With HISS, we obtain for ordered Zn4Al0.5Ga0.5 in No. 12 a density of states within about 0.2 eV of the Fermi level of 0.234 states/eV per atom.
Calculations on Cu2GeSb2 in I-42d with PET-OMat-S (machine-learned potential) yield an energy of formation of 0.28 eV per atom.
With HSE06+D3(BJ), we obtain for C3H6N8 in No. 2 (at 1 GPa) a volume of 8.2 Å³ per atom. Experiment gives C3H6N8 (P-1) at ambient pressure a volume of 8.57 Å³/atom (150 K, diffraction).
Calculations on SnLaCuAsP in No. 8 with PBEsol yield an energy of formation of -0.49 eV per atom.
With r²SCAN, we obtain for gallium(III) antimonide a volume of 28.8 Å³ per atom.
With vdW-DF-cx, we obtain for Ge4SPoTe2 in No. 42 a calculated band gap of 0.20 eV.
With MS-B86bl, we obtain for TaCrGe in P-62m a calculated band gap of 0.00 eV.
With BEEF-vdW, we obtain for BeMg3TeS3 in No. 38 a mean electron mass of 0.31 electron masses.